Computed values

Within GGA-PBEsol, NiIr2 in Pnma is found to have a cell volume per atom of 13.0 Å³ per atom.
Cu4LaBa3 in P4/mmm was studied in GGA-PBEsol, where its cell volume per atom equals 27.2 Å³ per atom.
hexagonal germanium oxide ([0001] axis strained uniaxially by -3%) was studied in HSE06, where its cell volume per atom equals 13.9 Å³ per atom. Experiment gives unstrained GeO2 (P3221) a volume of 13.53 Å³/atom (diffraction).
Al2Pd5Mg in I4/mmm was studied in GGA-PBEsol, where its cell volume per atom equals 14.5 Å³ per atom.
OsKOCl4 in C2/m was studied in rev-vdW-DF2, where its cell volume per atom equals 22.1 Å³ per atom.
Al2In3P2Sb3 in R3m ([1-100] axis strained uniaxially by -1.2%) was studied in SOGGA, where its cell volume per atom equals 28.2 Å³ per atom.
AlIn2Se4 in P-42c was studied in GGA-PBEsol, where its cell volume per atom equals 27.7 Å³ per atom.
Co4MoNb5 in P4/mmm (-0.5% (001) biaxial strain) was studied in GGA-PBEsol, where its cell volume per atom equals 14.2 Å³ per atom.
Hg6Ca2S5Se3 in P3m1 was studied in vdW-DF2, where its cell volume per atom equals 32.1 Å³ per atom.
Within LDA, rock-salt germanium(II) telluride (at 2 gigapascals) is found to have a cell volume per atom of 24.7 Å³ per atom. When GeTe (Fm-3m) at ambient pressure is measured, the volume is 26.81 Å³/atom (diffraction).
Hf5C4N in Immm was studied in MACE-MPA-0 (machine-learned potential), where its cell volume per atom equals 12.3 Å³ per atom.
Within PET-OMat-S (machine-learned potential), AlGaLi2O4 in Pmn21 is found to have a cell volume per atom of 10.6 Å³ per atom.
Within PET-OMat-S (machine-learned potential), Co3Ga2Ge2 in R-3m is found to have a cell volume per atom of 13.2 Å³ per atom.
Eu2LuTaO6 in Fm-3m was studied in PBE+U, where its cell volume per atom equals 14.3 Å³ per atom.
Within GGA-PBEsol, CuPt4Co3 in P4/mmm is found to have a cell volume per atom of 13.0 Å³ per atom.
ZnTiSc2N in P4/mmm was studied in GGA-PBEsol, where its cell volume per atom equals 15.3 Å³ per atom.
Within HSE06, Sn6AgCu in R-3 is found to have a cell volume per atom of 24.6 Å³ per atom.
Within GGA-PBEsol, MnZrMg2N4 in P2/m is found to have a cell volume per atom of 10.2 Å³ per atom.
HfZr3P4 in P3m1 was studied in PET-OMAD-S (machine-learned potential), where its cell volume per atom equals 18.0 Å³ per atom.
Within PET-OMAD-S (machine-learned potential), NbVRu4Zn2 in P4/mmm (-1% uniaxial strain along [110]) is found to have a cell volume per atom of 13.6 Å³ per atom.
AuInGeSe4 in I-4 was studied in r²SCAN, where its cell volume per atom equals 26.3 Å³ per atom.
Within rigid-ion Morse (force field), SrAl2O4 (strontium monoaluminate) in P21 (-1.5% (010) biaxial strain) is found to have a cell volume per atom of 13.0 Å³ per atom. Measurements on unstrained SrAl2O4 (P21) find a volume of 13.71 Å³/atom (diffraction).
CuCa2BaSi2O8 in P-3m1 was studied in SevenNet-0 (machine-learned potential), where its cell volume per atom equals 12.9 Å³ per atom.
CaTlSbBr6 in P312 was studied in vdW-DF3-opt2, where its cell volume per atom equals 35.9 Å³ per atom.